Relaxed structures from a DFT study of interstitial H in ZnTe (F-43m)

They can include metastable forms, forms that only their symmetry keeps from distorting, and reference structures, such as a clean host or a free molecule. Many lattices were held, and may come from another functional.

A supercell with the defect (1 H, 32 Te and 32 Zn atoms, charge -1), relaxed in r2SCAN:
65
Lattice="0 12.228 0 -12.228 0 0 0 0 12.228" pbc="T T T"
Zn -6.09 0.003 0.022
Zn -3.093 3.084 0.007
Zn -0.039 6.192 0.038
Zn -6.183 6.048 0.066
Zn -0.061 12.184 0.065
Te -7.738 4.468 1.427
Te -4.589 1.55 1.549
Te -1.529 4.601 1.53
Te -4.609 7.625 1.524
Te -7.641 10.71 1.527
Te -10.76 1.482 1.609
Te -10.68 7.664 1.551
Te -1.566 10.638 1.565
Zn -6.157 3.135 3.017
Zn -9.107 6.048 2.99
Zn -9.154 0.002 3.085
Zn -3.059 0.007 3.06
Zn -0.01 3.082 3.096
Zn -3.067 6.121 3.066
Zn -12.227 9.148 3.089
Zn -6.116 9.168 3.057
Te -7.617 1.549 4.577
Te -1.552 1.551 4.592
Te -10.698 4.627 4.584
Te -4.585 4.592 4.581
Te -7.642 7.626 4.557
Te -1.525 7.628 4.606
Te -10.7 10.703 4.586
Te -4.583 10.704 4.582
Zn -6.112 0.007 6.113
Zn -0.024 0.007 6.096
Zn -9.165 3.085 6.081
Zn -6.107 6.122 6.106
Zn -9.175 9.147 6.083
Zn -3.058 9.169 6.115
Zn -3.018 3.143 6.157
Zn -0.071 6.05 6.182
Te -10.631 1.483 7.564
Te -4.575 1.55 7.615
Te -7.636 4.603 7.637
Te -4.559 7.627 7.64
Te -10.714 7.663 7.613
Te -7.599 10.638 7.599
Te -1.526 10.708 7.642
Te -1.429 4.471 7.736
Zn -2.99 6.049 9.101
Zn -9.138 6.192 9.136
Zn -9.106 12.184 9.111
Zn -3.081 0.005 9.152
Zn -6.079 3.082 9.164
Zn -6.085 9.145 9.174
Zn -12.212 9.181 9.189
Zn -11.689 2.552 9.712
Te -7.558 1.483 10.634
H -10.674 1.641 10.724
Te -4.582 4.627 10.695
Te -10.7 4.799 10.695
Te -7.615 7.663 10.714
Te -1.552 7.662 10.679
Te -10.696 10.731 10.697
Te -4.583 10.702 10.696
Te -1.602 1.482 10.761
Zn -9.661 2.602 11.741
Zn -3.091 9.145 12.225
Zn -9.188 9.183 12.214

A supercell with the defect (1 H, 108 Te and 108 Zn atoms, charge -1), relaxed in r2SCAN:
217
Lattice="0 18.342 0 -18.342 0 0 0 0 18.342" pbc="T T T"
Zn -12.202 -0.001 0.019
Zn -6.114 0.002 0.001
Zn -9.177 3.058 -0.002
Zn -3.087 3.081 0.006
Zn -0.036 6.195 0.036
Zn -15.285 9.167 -0.001
Zn -9.181 9.159 0.008
Zn -12.228 12.229 0.003
Zn -6.126 12.219 0.005
Zn 0 12.229 0.001
Zn -9.167 15.284 0
Zn -3.077 15.261 0.002
Zn -12.288 6.056 0.075
Zn -0.057 18.306 0.056
Te -13.852 4.477 1.433
Te -10.701 1.546 1.544
Te -4.594 1.53 1.54
Te -7.641 4.589 1.528
Te -1.531 4.595 1.529
Te -10.708 7.632 1.528
Te -4.586 7.648 1.528
Te -13.753 10.701 1.532
Te -7.65 10.692 1.533
Te -1.529 10.7 1.53
Te -4.601 13.741 1.535
Te -16.811 13.759 1.53
Te -10.698 13.759 1.531
Te -13.758 16.817 1.527
Te -7.643 16.816 1.531
Te -16.873 1.478 1.608
Te -16.798 7.66 1.561
Te -1.565 16.755 1.566
Zn -12.276 3.139 3.009
Zn -15.209 6.056 2.996
Zn -15.267 -0.001 3.085
Zn -9.176 0.011 3.054
Zn -6.119 3.06 3.062
Zn -0.007 3.083 3.085
Zn -9.175 6.116 3.058
Zn -3.056 6.117 3.057
Zn -18.333 9.18 3.066
Zn -12.226 9.163 3.059
Zn -6.114 9.169 3.06
Zn -15.282 12.229 3.056
Zn -9.172 12.228 3.059
Zn -3.056 12.224 3.059
Zn -12.23 15.291 3.055
Zn -6.116 15.287 3.059
Zn -0.001 15.264 3.08
Zn -3.061 18.339 3.063
Te -13.739 1.546 4.583
Te -7.644 1.53 4.59
Te -1.538 1.531 4.595
Te -16.799 4.606 4.583
Te -10.7 4.587 4.583
Te -4.586 4.589 4.588
Te -13.755 7.632 4.575
Te -7.642 7.643 4.587
Te -1.527 7.647 4.588
Te -16.809 10.708 4.595
Te -10.698 10.7 4.586
Te -4.587 10.698 4.589
Te -1.533 13.741 4.603
Te -13.754 13.759 4.586
Te -7.643 13.757 4.587
Te -16.813 16.805 4.596
Te -10.699 16.817 4.585
Te -4.591 16.812 4.593
Zn -12.231 0.01 6.109
Zn -6.116 0.003 6.117
Zn 0.001 0.003 6.116
Zn -15.286 3.059 6.107
Zn -9.175 3.065 6.109
Zn -3.059 3.06 6.121
Zn -18.336 6.114 6.113
Zn -12.226 6.116 6.109
Zn -6.114 6.115 6.116
Zn -15.277 9.157 6.101
Zn -9.17 9.171 6.114
Zn -3.057 9.169 6.116
Zn -12.226 12.228 6.112
Zn -6.113 12.229 6.115
Zn -0.002 12.217 6.129
Zn -15.284 15.283 6.119
Zn -9.172 15.288 6.112
Zn -3.057 15.286 6.118
Te -16.812 1.532 7.643
Te -10.693 1.53 7.639
Te -4.589 1.53 7.644
Te -13.756 4.589 7.642
Te -7.642 4.586 7.642
Te -1.527 4.589 7.643
Te -16.812 7.648 7.643
Te -10.697 7.643 7.642
Te -4.586 7.643 7.643
Te -13.751 10.691 7.632
Te -7.641 10.701 7.643
Te -16.812 13.752 7.642
Te -10.697 13.757 7.64
Te -4.585 13.756 7.645
Te -13.752 16.815 7.641
Te -7.641 16.812 7.642
Te -1.53 16.815 7.644
Te -1.53 10.692 7.653
Zn -15.283 0.002 9.17
Zn -9.167 0.003 9.168
Zn -3.053 0.009 9.176
Zn -18.339 3.058 9.179
Zn -12.222 3.06 9.164
Zn -6.109 3.064 9.175
Zn -15.289 6.114 9.174
Zn -9.169 6.115 9.171
Zn -3.056 6.116 9.177
Zn -12.226 9.169 9.171
Zn -6.113 9.171 9.172
Zn -0.005 9.158 9.185
Zn -15.279 12.217 9.156
Zn -9.17 12.229 9.171
Zn -3.056 12.227 9.174
Zn -12.225 15.286 9.168
Zn -6.111 15.287 9.174
Zn 0.002 15.282 9.167
Te -13.743 1.53 10.69
Te -7.639 1.53 10.694
Te -1.546 1.547 10.701
Te -16.826 4.605 10.702
Te -10.697 4.589 10.698
Te -4.584 4.588 10.701
Te -13.756 7.647 10.699
Te -7.641 7.644 10.699
Te -1.527 7.633 10.71
Te -16.816 10.709 10.69
Te -10.696 10.699 10.697
Te -4.585 10.7 10.7
Te -13.749 13.741 10.682
Te -7.639 13.756 10.699
Te -1.529 13.759 10.699
Te -16.812 16.805 10.688
Te -10.69 16.812 10.692
Te -4.584 16.816 10.7
Zn -6.11 0.008 12.23
Zn -0.02 -0.001 12.197
Zn -15.276 3.081 12.2
Zn -9.163 3.06 12.224
Zn -12.228 6.117 12.23
Zn -6.108 6.116 12.228
Zn -15.293 9.182 12.22
Zn -9.17 9.169 12.228
Zn -3.057 9.164 12.228
Zn -12.227 12.224 12.228
Zn -6.111 12.228 12.228
Zn -0.001 12.229 12.23
Zn -15.283 15.263 12.205
Zn -9.167 15.287 12.228
Zn -3.054 15.29 12.231
Zn -12.221 18.339 12.222
Zn -3.012 3.139 12.276
Zn -0.074 6.057 12.289
Te -16.753 1.475 13.672
Te -10.689 1.53 13.745
Te -4.585 1.546 13.739
Te -16.827 7.661 13.724
Te -13.719 16.755 13.718
Te -13.755 4.595 13.756
Te -7.642 4.589 13.757
Te -10.697 7.647 13.758
Te -4.575 7.633 13.757
Te -13.754 10.701 13.756
Te -7.633 10.693 13.754
Te -1.53 10.701 13.754
Te -10.683 13.742 13.751
Te -16.814 13.759 13.755
Te -4.585 13.759 13.755
Te -7.64 16.815 13.755
Te -1.527 16.817 13.757
Te -1.435 4.478 13.851
Zn -2.996 6.059 15.211
Zn -15.229 18.304 15.227
Zn -9.169 0.002 15.286
Zn -3.088 -0.001 15.264
Zn -12.2 3.079 15.277
Zn -6.107 3.058 15.288
Zn -9.172 6.113 15.292
Zn -15.252 6.193 15.252
Zn -18.34 9.167 15.287
Zn -12.219 9.18 15.294
Zn -6.103 9.159 15.279
Zn -15.284 12.23 15.285
Zn -9.159 12.219 15.283
Zn -3.055 12.229 15.283
Zn -18.329 15.298 15.297
Zn -12.209 15.262 15.284
Zn -6.118 15.282 15.287
Zn -17.835 2.581 15.792
Te -13.677 1.476 16.752
Te -7.641 1.531 16.814
H -16.818 1.639 16.804
Te -10.701 4.604 16.827
Te -4.584 4.606 16.799
Te -16.818 4.798 16.812
Te -7.642 7.648 16.814
Te -13.724 7.66 16.828
Te -1.561 7.662 16.799
Te -16.812 10.703 16.814
Te -10.69 10.708 16.818
Te -4.595 10.71 16.809
Te -13.756 13.758 16.817
Te -7.642 13.752 16.814
Te -1.528 13.758 16.811
Te -16.814 16.836 16.812
Te -10.69 16.805 16.813
Te -4.594 16.804 16.814
Te -1.612 1.476 16.872
Zn -15.809 2.576 17.819
Zn -6.112 6.114 18.338
Zn -3.067 9.183 18.334
Zn -15.3 15.3 18.329

A supercell with the defect (1 H, 32 Te and 32 Zn atoms, charge -1), relaxed in HSE06 with r2SCAN's correction to the forces for the k-mesh:
65
Lattice="0 12.2754 0 -12.2754 0 0 0 0 12.2754" pbc="T T T"
Zn -6.117 0.003 0.021
Zn -3.104 3.092 0.011
Zn -0.041 6.217 0.041
Zn -3.099 9.184 0
Zn -6.206 6.071 0.066
Zn -0.055 12.235 0.061
Te -7.771 4.487 1.433
Te -1.537 4.618 1.539
Te -4.625 7.654 1.53
Te -7.671 10.748 1.533
Te -10.802 1.488 1.612
Te -4.61 1.553 1.557
Te -10.723 7.692 1.56
Te -1.57 10.684 1.572
Zn -6.183 3.149 3.026
Zn -9.144 6.071 3.004
Zn -9.189 0.003 3.093
Zn -3.073 0.007 3.075
Zn -0.01 3.092 3.107
Zn -3.081 6.145 3.082
Zn -6.141 9.199 3.068
Zn 0.001 9.185 3.101
Te -7.646 1.553 4.594
Te -1.556 1.553 4.613
Te -10.74 4.64 4.603
Te -4.602 4.604 4.602
Te -7.673 7.654 4.578
Te -1.53 7.655 4.625
Te -10.739 10.744 4.603
Te -4.602 10.741 4.601
Zn -6.134 0.007 6.136
Zn -0.02 0.003 6.121
Zn -9.199 3.092 6.106
Zn -6.128 6.145 6.128
Zn -9.21 9.184 6.11
Zn -3.07 9.2 6.139
Zn -3.024 3.152 6.185
Zn -0.068 6.072 6.207
Te -10.674 1.486 7.595
Te -4.591 1.553 7.647
Te -10.755 7.692 7.644
Te -7.631 10.684 7.633
Te -7.665 4.618 7.666
Te -4.578 7.655 7.673
Te -1.532 10.746 7.672
Te -1.432 4.488 7.771
Zn -3.003 6.072 9.141
Zn -3.089 0.003 9.189
Zn -6.103 3.092 9.199
Zn -9.168 6.217 9.169
Zn -12.259 9.215 9.226
Zn -6.108 9.185 9.211
Zn -9.149 12.235 9.154
Zn -11.761 2.597 9.724
Te -7.591 1.488 10.677
Te -4.6 4.64 10.739
Te -10.741 4.826 10.738
Te -1.56 7.692 10.723
Te -4.6 10.744 10.74
Te -10.738 10.77 10.741
Te -1.608 1.486 10.805
H -10.73 1.662 10.752
Te -7.643 7.692 10.756
Zn -9.702 2.62 11.783
Zn -9.223 9.216 12.262

A supercell with the defect (1 H, 32 Te and 32 Zn atoms, charge -1), relaxed in PBEsol with r2SCAN's correction to the forces for the k-mesh:
65
Lattice="0 12.1413 0 -12.1413 0 0 0 0 12.1413" pbc="T T T"
Zn -6.049 0.007 0.02
Zn -3.074 3.064 0.01
Zn -0.046 6.162 0.046
Zn -3.073 9.081 0
Zn -6.151 5.997 0.068
Zn -0.062 12.101 0.066
Te -7.711 4.406 1.395
Te -4.557 1.54 1.541
Te -1.518 4.57 1.52
Te -10.602 7.613 1.544
Te -4.582 7.564 1.51
Te -7.586 10.634 1.513
Te -10.684 1.479 1.594
Te -1.555 10.56 1.556
Zn -3.039 0.005 3.04
Zn -6.118 3.115 2.99
Zn -9.045 5.996 2.962
Zn -3.046 6.078 3.046
Zn -6.076 9.1 3.034
Zn -9.088 0.006 3.057
Zn -0.01 3.062 3.077
Zn 0.001 9.082 3.075
Te -7.559 1.538 4.542
Te -4.551 4.554 4.549
Te -7.592 7.564 4.519
Te -4.552 10.623 4.55
Te -1.542 1.539 4.561
Te -10.623 4.597 4.555
Te -1.512 7.565 4.581
Te -10.621 10.631 4.552
Zn -9.097 3.06 6.035
Zn -9.11 9.08 6.036
Zn -6.069 0.004 6.071
Zn -0.02 0.007 6.053
Zn -2.989 3.121 6.118
Zn -6.062 6.078 6.061
Zn -3.037 9.101 6.073
Zn -0.074 5.998 6.151
Te -10.554 1.474 7.511
Te -7.544 10.556 7.546
Te -4.539 1.538 7.559
Te -7.58 4.568 7.581
Te -10.641 7.61 7.558
Te -4.52 7.565 7.589
Te -1.512 10.63 7.587
Te -1.394 4.406 7.711
Zn -2.96 5.997 9.039
Zn -9.041 12.098 9.046
Zn -3.052 0.007 9.087
Zn -6.031 3.06 9.097
Zn -9.064 6.155 9.063
Zn -12.121 9.12 9.127
Zn -6.033 9.08 9.11
Zn -11.618 2.566 9.629
Te -7.506 1.475 10.556
H -10.6 1.616 10.638
Te -4.551 4.598 10.621
Te -10.625 4.786 10.621
Te -7.558 7.61 10.64
Te -1.545 7.612 10.601
Te -4.548 10.632 10.621
Te -10.62 10.667 10.622
Te -1.589 1.478 10.686
Zn -9.591 2.604 11.657
Zn -9.124 9.121 12.124
